Computed values

With DFT-PBE, we obtain for Fe2Mn [Cmmm, #65] a density of states within about 0.2 eV of the Fermi energy of 1.121 states/eV per atom, a spin polarization near E_F of 49.17 % and a maximum local spin moment of 2.260 μB.

With DFT-r2SCAN, we obtain for CdSe [Fm-3m] (remark: doubtful) a density of states within about 0.2 eV of the Fermi energy of 0.061 states/eV per atom.

With SCAN, we obtain for AlAgAuLi [F-43m, #216] a density of states within about 0.2 eV of the Fermi energy of 0.249 states/eV per atom and a mean carrier speed at the Fermi energy of 12.81 10⁵ m/s.

Calculations on D022 TaNi3 with DFT-PBEsol yield a density of states within about 0.2 eV of the Fermi energy of 0.370 states/eV per atom and a mean carrier speed at the Fermi energy of 4.424 10⁵ m/s.

With DFT-PBE, we obtain for Pd2GeSi [P4mm, #99] (remark: doubtful) a density of states within about 0.2 eV of the Fermi energy of 0.243 states/eV per atom.

Calculations on AlCuRuW [Pmmm, #47] (at 5 gigapascals) with WC yield a density of states within about 0.2 eV of the Fermi energy of 0.465 states/eV per atom and a mean carrier speed at the Fermi energy of 5.177 10⁵ m/s.

Calculations on Au4Pd [C2/m, #12] (under biaxial strain of +1.5% in the (010) plane) with DFT-PBEsol (remark: doubtful: the k-mesh, or the interpolation on it, may be too coarse) yield a density of states within about 0.2 eV of the Fermi energy of 0.348 states/eV per atom.

Calculations on Ti4C3 [R-3m, #166] (using the Al4C3 cell parameters) with DFT-PBEsol yield a density of states within about 0.2 eV of the Fermi energy of 0.693 states/eV per atom.

Calculations on MoP [P-6m2, #187] (under biaxial strain of +2.4% in the (0001) plane) with DFT-PBE yield a density of states within about 0.2 eV of the Fermi energy of 0.479 states/eV per atom, a mean carrier speed at the Fermi energy of 5.290 10⁵ m/s, an E(ε) − E(0) of 18.37 meV per atom and a mean in-plane stress (negative in compression) of 8.188 GPa.

With DFT-PBEsol, we obtain for cubic perovskite SrCoO3 [Pm-3m] a density of states within about 0.2 eV of the Fermi energy of 0.672 states/eV per atom, a spin polarization near E_F of -75.26 % and a maximum local spin moment of 1.783 μB. Experiment gives it an ordered moment of 2.5 μB (cubic perovskite, single crystal, for Co, high-pressure synthesis).

With BLYP, we obtain for AlAg2Li [P4/mmm, #123] a density of states within about 0.2 eV of the Fermi energy of 0.272 states/eV per atom and a mean carrier speed at the Fermi energy of 11.64 10⁵ m/s.

With rSCAN, we obtain for Tl2Ba [P6_3/mmc, #194] (remark: doubtful) a density of states within about 0.2 eV of the Fermi energy of 0.143 states/eV per atom.

Calculations on In2PBi [R3m, #160] (-2.4% [11-20] uniaxial strain, lateral dimensions fixed) with vdW-DF yield a density of states within about 0.2 eV of the Fermi energy of 0.200 states/eV per atom, a mean carrier speed at the Fermi energy of 3.584 10⁵ m/s, an E(ε) − E(0) of 3.289 meV per atom and a uniaxial stress σ (positive in tension) of -1.304 GPa.

Calculations on AlZr [P4/mmm, #123] with DFT-r2SCAN yield a density of states within about 0.2 eV of the Fermi energy of 0.682 states/eV per atom, a mean carrier speed at the Fermi energy of 5.270 10⁵ m/s, a G_H of 60.82 GPa, an E_Hill of 153.9 GPa, a stiffness matrix element C11 of 171.3 GPa and a stiffness matrix element C12 of 80.26 GPa.

With DFT (LDA), we obtain for Be3MnCoZn3 [P-4m2] (+1.5% shear strain between [110] and [001]) a density of states within about 0.2 eV of the Fermi energy of 0.498 states/eV per atom, a spin polarization near E_F of 12.45 %, a maximum local spin moment of 1.605 μB, an E(ε) − E(0) of 0.764 meV per atom and a τ of 1.615 GPa.

Calculations on SnIn2CdSb4 [Cm, #8] with DFT-PBE (remark: doubtful) yield a density of states within about 0.2 eV of the Fermi energy of 0.043 states/eV per atom.

With DFT-PBE, we obtain for Re3B [Cmcm, #63] ((001) biaxial strain, ε_∥ = -2.25%, ε_⊥ = 0) a density of states within about 0.2 eV of the Fermi energy of 0.548 states/eV per atom.

Calculations on Ge3C [P3m1, #156] (under biaxial strain of -0.8% in the (0001) plane) with DFT-PBE yield a density of states within about 0.2 eV of the Fermi energy of 0.203 states/eV per atom, an E(ε) − E(0) of 1.400 meV per atom and a mean in-plane stress (negative in compression) of -1.408 GPa.

With DFT-r2SCAN, we obtain for Sr2SbNbO6 [P4/mmm] (remark: doubtful) a density of states within about 0.2 eV of the Fermi energy of 0.288 states/eV per atom.

Calculations on NiPtCoRu [Pmmm, #47] (using the FeCoPtNi cell parameters) with DFT-PBE yield a density of states within about 0.2 eV of the Fermi energy of 1.436 states/eV per atom, a spin polarization near E_F of -8.54 % and a maximum local spin moment of 1.414 μB.

Calculations on Ta [Im-3m] with DFT-r2SCAN yield a density of states within about 0.2 eV of the Fermi energy of 1.256 states/eV per atom, a mean carrier speed at the Fermi energy of 6.176 10⁵ m/s, an unscreened plasma energy averaged over polarisation directions of 8.855 eV and a direction-averaged ρλ of 4.337 10⁻¹⁶ Ω m². Experimentally, it has a plasma energy of 7.2 eV (295 K, Drude fit).

Calculations on CuAl2 [I4/mcm, #140] (at 9 gigapascals) with DFT-PBE yield a density of states within about 0.2 eV of the Fermi energy of 0.325 states/eV per atom.

Calculations on SiSn [Amm2] with DFT (LDA) (remark: doubtful) yield a density of states within about 0.2 eV of the Fermi energy of 0.110 states/eV per atom.

Calculations on WNi [R-3m, #166] with PW91 yield a density of states within about 0.2 eV of the Fermi energy of 1.081 states/eV per atom and a mean carrier speed at the Fermi energy of 4.328 10⁵ m/s.